With SevenNet-l3i5 (machine-learned potential), we obtain for ordered BaTe$_{0.25}$Se$_{0.75}$ (space group R$\bar{3}$m) (remark: without LO-TO splitting) a maximum zone-center phonon frequency (no LO-TO splitting) of 126 cm-1.

With DFT-LDA, we obtain for CsLiS (space group P-6m2) a CBM effective mass of 0.32 m_0.

Calculations on InAl$_{5}$As$_{3}$Sb$_{3}$ (space group P3m1) (-0.5% (11$\bar{2}$0) biaxial strain) with DFT (PBEsol) (remark: without LO-TO splitting) yield a maximum zone-center phonon frequency (no LO-TO splitting) of 369 cm-1.

With DFT (PBEsol), we obtain for HfTi2C2 (space group Immm) a V/N of 12.9 Å3/atom.

With PET-MAD-S 1.6 (machine-learned potential), we obtain for TaNbV$_{3}$ (space group Cm) a V/N of 15.5 Å3/atom.

Calculations on zinc-blende MgSe (space group F-43m) (+1.2% biaxial strain in the (111) plane) with DD-r2SCANH yield a calculated minimum direct band gap of 4.422 eV. Measurements on unstrained MgSe (zinc blende, F-43m) find a band gap of 4.05 eV (300 K).

With DFT-LDA, we obtain for ordered GeSe$_{0.5}$Te$_{0.5}$ (space group R3m) (uniaxial [1$\bar{1}$00] strain of +3%, laterally clamped) an energy difference ΔE with respect to the unstrained lattice of 5.399 meV atom⁻¹ and a uniaxial tensile stress (negative in compression) of 2.331 GPa.

With rVV10, we obtain for TiSnPtS$_{6}$ (space group R3) (-2.4% (0001) biaxial strain) a lowest ω$_{opt}$(Γ) (< 0 if imaginary) of -62.78 cm-1.

With PBE0, we obtain for B4P2AsSb (space group P-4m2) a calculated band-gap energy of 2.13 eV.

With rVV10, we obtain for CaTlI$_{3}$ (space group P2$_{1}$/m) a calculated band-gap energy of 2.88 eV.

With TM, we obtain for BaMgPt$_{2}$In (space group I$\bar{4}$m2) (at the lattice parameters of BaMgPt$_{2}$Al) a N(E) within ~0.2 eV of E$_{F}$ of 0.464 states/eV per atom.

With DFT (PBEsol), we obtain for In$_{4}$NPAs$_{2}$ (space group P$\bar{4}$m2) a second-order elastic constant C$_{44}$ of 35.99 GPa, a Poisson's ratio from the Hill-averaged bulk and shear moduli of 0.319, an empirical-model Hv of 4.377 GPa, a longitudinal sound velocity v$_{l}$ (polycrystalline) of 4.371 km s⁻¹, a polycrystalline transverse sound velocity of 2.252 km s⁻¹ and a θ$_{D}$ from elastic constants of 261.2 K.

Calculations on As$_{3}$BN$_{4}$ (space group P$\bar{4}$3m) (at the lattice parameters of In$_{3}$BN$_{4}$) with r2SCAN meta-GGA yield an average nearest-neighbour interatomic distance of 1.800 Å and an average distance from the As site to its 4 nearest neighbors of 2.201 Å.

Calculations on AuSr2N (space group R-3m) with r2SCAN meta-GGA yield a formation energy per atom of -0.77 eV per atom.

Calculations on Te (space group P3$_{1}$21) (applied [0001]–[1$\bar{1}$00] shear of +4.5%) with PET-OMat-S (machine-learned potential) yield an energy difference ΔE with respect to the unstrained lattice of 5.310 meV atom⁻¹ and a shear stress of 1.147 GPa.

Calculations on Be$_{4}$CdS$_{5}$ (space group I$\bar{4}$m2) with r2SCAN meta-GGA (remark: without LO-TO splitting) yield a maximum zone-center phonon frequency (no LO-TO splitting) of 639 cm-1.

With HSE06 hybrid DFT, we obtain for BaPdAg2 (space group R-3m) a calculated band-gap energy of 0.00 eV.

With DFT-LDA, we obtain for SrCuSb (space group P-6m2) a second-order elastic constant C$_{13}$ of 23.71 GPa, a second-order elastic constant C$_{33}$ of 91.69 GPa, a second-order elastic constant C$_{44}$ of 29.90 GPa, a Poisson's ratio from the Hill-averaged bulk and shear moduli of 0.249, a longitudinal sound velocity v$_{l}$ (polycrystalline) of 4.233 km s⁻¹ and a polycrystalline transverse sound velocity of 2.447 km s⁻¹. When SrCuSb (P63/mmc) is measured, the longitudinal speed of sound is 4.24 km/s (at room temperature, by ultrasonic pulses, on a polycrystal) and the transverse speed of sound is 2.5 km/s (polycrystal, 295 K, ultrasonic pulse).

Calculations on CoIr5Ni3 (space group P31m) with PET-OMat-S (machine-learned potential) yield a polycrystalline transverse sound velocity of 2.879 km s⁻¹ and a θ$_{D}$ from elastic constants of 404.8 K.

Calculations on HfTa$_{2}$W$_{3}$ (space group Cmm2) with r2SCAN+SOC yield a V/N of 17.4 Å3/atom.

With SOGGA, we obtain for FePt$_{2}$Cd (space group P4/mmm) a formation energy per atom of -0.25 eV per atom.

Calculations on RbNbO3 (space group R3m) with r2SCAN meta-GGA yield a V/N of 13.7 Å3/atom. In experiments on RbNbO3 (P-1), the volume is 17.24 Å³/atom (diffraction).

Calculations on BaCuInSi$_{2}$ (space group I$\bar{4}$m2) with HSE06 hybrid DFT yield a N(E) within ~0.2 eV of E$_{F}$ of 0.149 states/eV per atom.

Calculations on MoSi2-type Au$_{2}$Al (-0.5% (001) biaxial strain) with r2SCAN meta-GGA yield a lowest ω$_{opt}$(Γ) (< 0 if imaginary) of 86.27 cm-1.

Calculations on FeAuF$_{6}$ (space group R$\bar{3}$) with r2SCAN meta-GGA yield a formation energy per atom of -1.81 eV per atom.

Calculations on ZrNiAuAl (space group P-3m1) with PBEsol+DMFT yield a largest local d moment surviving at long times in the paramagnet of 0.051 μ_B, a largest instantaneous d-shell magnetic moment of 1.025 μ_B and a quasiparticle mass renormalisation of 1.097.

With Stillinger-Weber (force field), we obtain for ordered Cd$_{0.8}$Zn$_{0.2}$S$_{0.2}$Te$_{0.8}$ (space group R3m) a Hill-averaged shear modulus G$_{H}$ of 22.51 GPa, a Hill Young's modulus E$_{H}$ of 58.39 GPa, a second-order elastic constant C$_{11}$ of 82.04 GPa, a second-order elastic constant C$_{12}$ of 33.63 GPa, a second-order elastic constant C$_{13}$ of 29.83 GPa and a second-order elastic constant C$_{33}$ of 81.49 GPa.

Calculations on B2 VRu (space group Pm$\bar{3}$m) (-3% (111) biaxial strain, out-of-plane dimension fixed) with SCAN+rVV10 yield a N(E) within ~0.2 eV of E$_{F}$ of 1.298 states/eV per atom, a ⟨v$_{F}$⟩ of 3.625 10⁵ m/s, an energy difference ΔE with respect to the unstrained lattice of 50.73 meV atom⁻¹ and an average in-plane stress (tensile positive) of -22.92 GPa.

Calculations on BaMoF6 (space group R-3m) with DFT (PBEsol) yield a max. atomic spin moment m$_{s}$ of 1.226 μ_B.

With MS2, we obtain for ZnSnSbBi (space group R3m) (remark: doubtful: it includes the strain energy of another functional's geometry) a formation energy per atom of 0.10 eV per atom.

Calculations on HgMoO$_{4}$ (space group C2/c) (+2.4% (100) biaxial strain, out-of-plane dimension fixed) with r2SCAN meta-GGA yield an energy difference ΔE with respect to the unstrained lattice of 6.708 meV atom⁻¹ and an average in-plane stress (tensile positive) of 3.043 GPa.

Calculations on Sr$_{2}$ZrAlO$_{6}$ (space group Fm$\bar{3}$m) with DFT (PBEsol) yield an electrical resistivity at 300 K of 34.4 uOhm cm.